Computed values

Task: estimate the r2SCAN result for Sn2GeSi5 (P-42m).
Answer: theoretical smallest valence-to-conduction band gap at the same k-point 0.539 eV

Task: estimate the HSE06 result for trigonal HgZn5S3Te3 (P3m1).
Answer: theoretical smallest valence-to-conduction band gap at the same k-point 0.196 eV

Task: estimate the r²SCAN-L result for trigonal InGaN2 (P3m1) ([0001] axis strained uniaxially by -2%).
Answer: E_strain 3.559 meV per atom and σ (uniaxial, tension positive) -5.065 GPa

Task: estimate the r²SCAN+D4 result for BiGaO3 (Pcca).
Answer: volume 13.7 Å3/atom

Q: What does HSE06 give for monoclinic Ta2NbCN2 (Pm)?
A: The average DOS within approximately ±0.2 eV of the Fermi level is 0.166 states/eV per atom.

Task: estimate the mBEEF result for trigonal CsYSnCl6 (P312) (ε_biax = -1.5% in the (0001) plane).
Answer: volume 37.5 Å3/atom

Q: What does optB86b-vdW give for hexagonal Cu3Zn (P-6m2)?
A: The formation energy per atom is -0.02 eV atom⁻¹.
As measured, Cu3Zn (phase not stated) has a formation enthalpy of -30.1 kJ/mol, or -0.0781 eV/atom (298 K).

Q: What does sX-LDA give for monoclinic K2Cd2OSe2 (C2/m)?
A: The volume is 24.0 Å3/atom.

Q: What does rev-vdW-DF2 give for tetragonal Pb4CdS3Se2 (I4mm)?
A: The formation energy per atom is -0.60 eV atom⁻¹.

Q: What does r2SCAN give for rutile stannic oxide?
A: The volume is 12.1 Å3/atom.
Experiment gives it a volume of 11.91 Å³/atom (diffraction).

Q: What does HISS give for Y3GaO (Pm-3m)?
A: The bulk modulus is 92 GPa.

Task: estimate the HSE06 result for orthorhombic ZrGeO4 (zirconium germanate) (Cmmm) (ε_biax = -0.75% in the (001) plane).
Answer: lattice constant a 6.456 Å, b-axis lattice constant 6.614 Å, unit-cell parameter c 3.075 Å, volumetric mass density 5.763 g/cm³, average nearest-neighbor distance ⟨d_NN⟩ 1.926 Å and shortest O–neighbor distance in the first coordination shell 1.862 Å

Q: What does PBEsol give for CaMg2AsP (P3m1) (1 + 1 superlattice)?
A: The one-third of the trace of the high-frequency dielectric tensor is 8.644, the direction-averaged lattice contribution to the thermal conductivity at 300 K is 5.285 W/mK, the basal-plane (⊥ c) lattice thermal conductivity at T = 300 K is 5.620 W/mK, the c-axis lattice thermal conductivity at 300 K is 4.616 W/mK, the directionally averaged lattice thermal conductivity at 300 K without isotope scattering is 5.356 W/mK and the long-wavelength index of refraction (isotropic average) is 2.940.

Q: What does r²SCAN+D3(BJ) give for zircon-type ZrSiO4 (ε_biax = +1.5% in the (110) plane)?
A: The ε(0) is 12.8.
As measured, unstrained ZrSiO4 (tetragonal, I41/amd) has a static permittivity of 12.

Q: What does SevenNet-l3i5 (machine-learned potential) give for tetragonal MoIr (P4/mmm)?
A: The volume is 15.1 Å3/atom.
In the lab, MoIr (Pmma) shows a volume of 14.64 Å³/atom (diffraction).

Q: What does MS-B86bl give for triclinic CuGeF6 (P-1)?
A: The net spin moment is 0.12 μB per atom.